{"formula": "NiGe", "sg": "P213", "xc": "r2SCAN", "remark": "without LO-TO splitting", "highest-frequency Γ mode without LO–TO splitting [cm-1]": 245}
{"formula": "rhombohedral CsYSe2", "sg": "R-3m, #166", "xc": "LAK", "electron effective mass m* [m0]": 0.48}
{"formula": "trigonal Nb2CuCS2", "sg": "P3m1, #156", "case": "pressurized to 2.5 GPa", "xc": "PBEsol+DMFT", "calculated energy gap [eV]": 0.00}
{"formula": "trigonal Zn3Be3Se5Te", "sg": "P3m1, #156", "xc": "r2SCAN", "formation energy per atom [eV/atom]": -0.78}
{"formula": "tetragonal ZrAu6Al", "sg": "P4/mmm, #123", "xc": "EAM (force field)", "remark": "doubtful: it relaxed to a cell whose proportions differ from the given one's by over 8%", "lowest optical-branch frequency at the BZ center (negative for an imaginary mode) [cm-1]": 50.11}
{"formula": "tetragonal SrCaB4C4", "sg": "I422, #97", "xc": "PBEsol", "electron effective mass m* [m0]": 0.67}
{"formula": "hexagonal Mg3Cu2Ag3", "sg": "P-62m, #189", "xc": "SevenNet-0 (machine-learned potential)", "average volume per atom [Å3/atom]": 17.2}
{"formula": "hexagonal Hf4InGaC2", "sg": "P-6m2, #187", "xc": "SevenNet-0 (machine-learned potential)", "formation energy per atom [eV/atom]": -0.77}
{"formula": "rhombohedral In5Ga2P5As2", "sg": "R3m, #160", "case": "(0001)-plane biaxial strain: -0.75%", "xc": "HSE06", "calculated min. direct gap [eV]": 0.933, "E_strain [meV per atom]": 1.323, "⟨σ∥⟩ (tension positive) [GPa]": -1.145}
{"formula": "tetragonal Pd2AgZn", "sg": "P4/mmm, #123", "xc": "PBEsol", "bulk modulus K [GPa]": 159}
{"formula": "trigonal Ba2TiMnSe6", "sg": "P-3m1, #164", "case": "(0001)-plane biaxial strain: +2.25%", "xc": "SevenNet-l3i5 (machine-learned potential)", "remark": "not the ground state; without LO-TO splitting", "highest-frequency Γ mode without LO–TO splitting [cm-1]": 263}
{"formula": "monoclinic LiLu2RuO6", "sg": "P2_1/c, #14", "xc": "PBEsol", "formation energy per atom [eV/atom]": -2.52}
{"formula": "orthorhombic BiCuO4", "sg": "Cmmm, #65", "case": "(001)-plane biaxial strain: -1%", "xc": "PET-OMat-S (machine-learned potential)", "E_strain [meV per atom]": 1.545, "⟨σ∥⟩ (tension positive) [GPa]": -2.015}
{"formula": "rhombohedral BaAsO3", "sg": "R3m, #160", "xc": "r2SCAN", "remark": "without LO-TO splitting", "highest-frequency Γ mode without LO–TO splitting [cm-1]": 825}
{"formula": "monoclinic In3GaTeS3", "sg": "Pm, #6", "case": "(001)-plane biaxial strain: +0.5%", "xc": "LDA", "remark": "doubtful: it relaxed to a cell whose proportions differ from the given one's by over 8%", "E_strain [meV per atom]": 0.205, "⟨σ∥⟩ (tension positive) [GPa]": 0.367}
{"formula": "NbAgCo2Ni2", "sg": "Imm2", "xc": "PBEsol+DMFT", "calculated energy gap [eV]": 0.00}
{"formula": "tetragonal TaRu3Ga2", "sg": "P4/mmm, #123", "xc": "PET-MAD-S 1.6 (machine-learned potential)", "elastic stiffness c44 [GPa]": 78.63, "Poisson's ratio from the Hill-averaged bulk and shear moduli": 0.278, "longitudinal wave speed cL in a polycrystal [km/s]": 5.204, "transverse sound velocity vt of the polycrystalline aggregate [km/s]": 2.888, "ΘD (elastic) [K]": 394.1}
{"formula": "tetragonal CoAuIn4", "sg": "P4/mmm, #123", "xc": "PET-OMat-S (machine-learned potential)", "bulk modulus K [GPa]": 73}
{"formula": "tetragonal RbNaZn2P2", "sg": "P4mm, #99", "xc": "HSE06", "calculated min. direct gap [eV]": 1.289}
{"formula": "rhombohedral AlBNAs", "sg": "R3m, #160", "case": "(11-20)-plane biaxial strain: -1%", "xc": "HSE06", "calculated min. direct gap [eV]": 1.547}
{"formula": "rhombohedral BaCaCuGe", "sg": "R3m, #160", "xc": "PET-OMat-S (machine-learned potential)", "average volume per atom [Å3/atom]": 32.5}
{"formula": "hexagonal LiSnAs", "sg": "P6_3mc, #186", "xc": "r2SCAN", "DOS near EF (about ±0.2 eV) [states/eV per atom]": 0.233}
{"formula": "tetragonal ZnTe", "sg": "I4/m, #87", "measured": "ZnTe (F-43m): volume 28.08 Å³/atom (diffraction)", "xc": "PBEsol", "average volume per atom [Å3/atom]": 33.3}
{"formula": "tetragonal Mg2Y2Au2AgZn", "sg": "P-4m2, #115", "xc": "r2SCAN+SOC", "DOS near EF (about ±0.2 eV) [states/eV per atom]": 0.539}